DFT results

optB88-vdW predicts that SiGe in Cc ((010) plane strained biaxially by -3%, remaining dimensions unchanged) has a computed band gap of 0.29 eV. Experiment gives Si0.5Ge0.5 (alloy, amorphous) an optical gap of 1.43 eV (film, hydrogenated a-Si,Ge:H, about 50 at.% Ge, magnetron sputtered, Tauc plot).

HSE06@PBE predicts that InGaO3 in R3c has a computed band gap of 3.30 eV. Measurements on InGaO3 (β-Ga2O3 type, C2/m) find a band gap of 3.3 eV (approximate).

HSEsol gives InScN2 in C2/m a computed band gap of 2.54 eV.

DFT (LDA) predicts that IrPbPAs in P3m1 (ε_biax = +1% in the (0001) plane) has a computed band gap of 0.00 eV.

DFT-PBEsol gives Al4Y4Ge3Si in Amm2 a computed band gap of 0.00 eV.

DFT-PBE gives a two-dimensional structure of ZrWS3Se a computed band gap of 0.00 eV.

LAK gives SnZrS4 in P-4m2 (remark: doubtful: so small a gap may close between the k-points) a computed band gap of 0.04 eV.

DFT-PBEsol predicts that ScP2S4I in P4/mmm (at 6 GPa) has a computed band gap of 0.00 eV.

PBE+D3 gives CdSnO2 in Cm a computed band gap of 0.88 eV.

DFT-r2SCAN predicts that ZnMg in Pm-3m (in the unit cell of AgZn) has a computed band gap of 0.00 eV. When unstrained ZnMg (phase not stated) is measured, the band gap is 0 eV (metallic, no gap).

rev-vdW-DF2 predicts that Ge3SiO8 in C2/m (-2.4% uniaxial strain along [001]) has a computed band gap of 2.22 eV.

r2SCAN+rVV10 gives NbSn2WS8 in P3m1 a computed band gap of 0.00 eV.

DFT (LDA) predicts that Ta2W in Fmmm (-0.75% uniaxial strain along [100]) has a computed band gap of 0.00 eV.

MS2 gives scandium orthoaluminate (ScAlO3) in R3c (uniaxial strain ε = -2.4% along [0001]) a computed band gap of 5.14 eV.

PBE0@PBE predicts that SnSSe in P63mc has a computed band gap of 1.98 eV. In experiments on SnSSe (alloy, P-3m1), the band gap is 1.59 eV (nanostructure, diffuse reflectance).

PBE0@PBE predicts that wurtzite ZnTe in P63mc has a computed band gap of 2.97 eV. In the lab, ZnTe (P63mc) shows a band gap of 2.3 eV (nanostructure, micro-photoluminescence of single nanowires at room temperature).

optB88-vdW predicts that Cs2NaInCl6 in Fm-3m has a computed band gap of 2.87 eV. Experimentally, it has an optical gap of 4.9 eV (powder, UV-vis absorption).

GW (G0W0@PBE) gives AlIn3P4 in Cm (uniaxial strain ε = -2.4% along [001]) a computed band gap of 1.69 eV. In experiments on AlIn3P4 (alloy, P63mc), the band gap is 2.05 eV (nanostructure, 300 K, cathodoluminescence).

PW91 gives PbTlClI2 in P4/mmm a computed band gap of 1.17 eV.

DFT-r2SCAN gives NiPdSi2 in Pmn21 (under uniaxial strain of +1% in the [001] direction, other dimensions fixed) a computed band gap of 0.00 eV.

DFT-PBEsol gives Mo2WNb2 in C2/m a computed band gap of 0.00 eV.

HSE06@PBE predicts that ZnMgGe2O6 in R3 (ε_biax = -2% in the (0001) plane) has a computed band gap of 5.20 eV.

HSE06@PBE gives Sn2GeSiO6 in R3 a computed band gap of 2.68 eV.

optB88-vdW predicts that HfSn4S8Se2 in P3m1 has a computed band gap of 0.65 eV.

DFT-PBE gives layered lithium cobalt dioxide (remark: doubtful) a computed band gap of 1.02 eV.

GW (G0W0@PBE) predicts that CuAu-ordered AlGaN2 (ε_biax = +2% in the (001) plane) has a computed band gap of 3.90 eV.

DFT-PBE predicts that Mo2AlAgO8 in P2 has a computed band gap of 1.02 eV.

revTPSS gives a two-dimensional structure of gallium monotelluride (GaTe) a computed band gap of 1.65 eV.

DFT-r2SCAN gives GeSiO4 in I-4 (ε_biax = -2.4% in the (110) plane) a computed band gap of 5.52 eV.

DFT-PBE gives Ni2SrGe2 in I4/mmm (at 6 GPa) a computed band gap of 0.00 eV. In experiments on Ni2SrGe2 (ThCr2Si2 type, I4/mmm) at ambient pressure, the band gap is 0 eV (a metal, no gap).

DFT-r2SCAN gives Au8Ca3 in Im-3m (at 1.5 GPa) a computed band gap of 0.00 eV.

DFT-HSE06 gives HfZrPbSrO6 in I-4 a computed band gap of 4.57 eV.